Sc6In3PN2 in C2/m by DFT-PBEsol => cell volume per atom 18 A^3/atom
CdZn4S3Te2 in R3m by DFT-HSE06 => minimum optical phonon frequency ω_min at the Γ point (imaginary modes negative) 29.68 1/cm
Al4C2SSe in I-4, +3.6% shear strain between [100] and [001] by DD-PBE0 => theoretical min. direct gap 2.312 eV
LaRuCuB2 in I-4m2 by HSE12s => cell volume per atom 15 A^3/atom
W2CrSe4Te2 in P3m1, -3.6% strain applied along the [0001] axis by rVV10 (remark: not the ground state; doubtful) => strain energy per atom 5.703 meV per atom, uniaxial stress (tension positive) -2.419 GPa
rock-salt BaTe in Fm-3m, -1.5% biaxial strain in the (110) plane by DFT-PBEsol => cell volume per atom 41 A^3/atom [experimental value: unstrained BaTe (Fm-3m): volume = 42.62 Å³/atom (diffraction)]
MgAl2Se4 in I-42m by PET-OMAD-S (machine-learned potential) => G_Hill 18.38 GPa, Hill Young's modulus EH 47.51 GPa, C11 59.00 GPa, C12 44.47 GPa, C13 23.99 GPa, C33 49.47 GPa
CdGeN2 in I-42d, +0.8% (001) biaxial strain by PET-OMat-S (machine-learned potential) => cell volume per atom 14 A^3/atom
ZnNiH3 in Pm-3m by DFT-PBEsol => DOS within ~0.2 eV of EF 0.281 states/eV per atom
TaW in Cmmm by DFT-HSE06 => theoretical VBM–CBM gap 0.0 eV
SnCl3 in C2/m, at 2 GPa by PBEsol+D3 (remark: doubtful: the cells may differ in a second way, such as a distortion that only some of them made, so their differences needn't come from the stated change) => cell volume per atom 25 A^3/atom
SrGa3Si in I4mm by DFT-r2SCAN (remark: doubtful: two programs disagree under PBEsol) => average nearest-neighbor distance 2.696 Å, c-axis lattice parameter 10.03 Å
NiPSe3 in C2/m, +1.2% biaxial strain in the (001) plane by r2SCAN+rVV10 (remark: not the ground state; without LO-TO splitting) => top zone-centre optical mode 506 1/cm
ZnSiAs2 in R3m, P = 3 GPa by DFT-HSE06 (remark: without LO-TO splitting) => top zone-centre optical mode 471 1/cm
Ti6InSn in Pm-3 by PET-OMAD-S (machine-learned potential) => cell volume per atom 17 A^3/atom
PtCu2Sn2 in P-6m2 by DFT-PBEsol => minimum optical phonon frequency ω_min at the Γ point (imaginary modes negative) 30.81 1/cm